Calculated properties

## TiCd₄Ag₈Si₃S₁₆ (space group I-4m2, No. 119)
r²SCANh results
computed band gap with spin-orbit coupling: 1.96 eV
density: 4.51 g/cm³
energy above competing phases: 23 meV/atom

## InRbTe₂ (space group I4/mcm, No. 140)
r2SCAN results
density: 5.06 g/cm³
energy above competing phases: -65 meV/atom
cohesive energy: 2.83 eV/atom

## LaBN₂ (space group P-1, No. 2)
HSE06 results
computed band gap: 3.21 eV

## Sn₂Ti₅ (space group C2/m, No. 12)
r2SCAN results
bulk modulus: 113 GPa

## manganese gallium selenide (space group I-4, No. 82), gap: G0W0, wavelength: 589, thickness: 500
r2SCAN results
computed Kane energy of the transition across the least direct gap: 1.81 eV

## FeGdSi (space group P4/nmm, No. 129)
r2SCAN results
volume: 17.9 Å³/atom

## Y4CN (space group Imma), (101) surface
r²SCAN+rVV10 results
surface energy: 1.38 J/m2

## B2 ZnGd
r2SCAN results
net moment: 3.87 μB/atom
measured: saturation moment per atom 3.68 μB (CsCl-type cubic, 5 K, SQUID magnetometry)

## Sc₂AsTe (space group R-3m, No. 166)
r2SCAN results
surface energy of the lowest termination of the easiest face: 0.59 J/m²
work function of the lowest termination of the easiest face: 3.47 eV

## CoHfGe₂ (space group P4/nmm, No. 129), isolated Sb impurity
r2SCAN results
heat of solution of Sb: 0.26 eV
heat of solution of Sb at saturation: 0.45 eV
change of volume by one atom of Sb: 7.2 Å³
excess of the heat at saturation over that from the element: 0.19 eV

## Sc₂YN₃ (space group P-3m1, No. 164), point defect V(N)⁰, nitrogen chemical potential at its upper limit
r2SCAN results
defect formation energy: 2.86 eV

## Ta₃Ge₂(201) (space group P4/mbm, No. 127)
r2SCAN results
work function: 4.47 eV

## AuCu3-type YIn3 (space group Pm-3m), (111) surface
RPBE results
adsorption energy of H by RPBE: 0.16 eV

## NaInSe₂O₈ (space group C2/m, No. 12)
r²SCAN+rVV10 results
energy of formation: -1.22 eV/atom

## Os₂La₃O₁₀ (space group C2/m, No. 12)
r2SCAN results
largest atomic moment: 0.67 μB
magnetisation: 0.00 T
lead of parallel spins over the best other order: -3 meV per magnetic atom

## L12 MnNi3 (space group Pm-3m), (100) surface
r2SCAN results
surface energy: 2.48 J/m2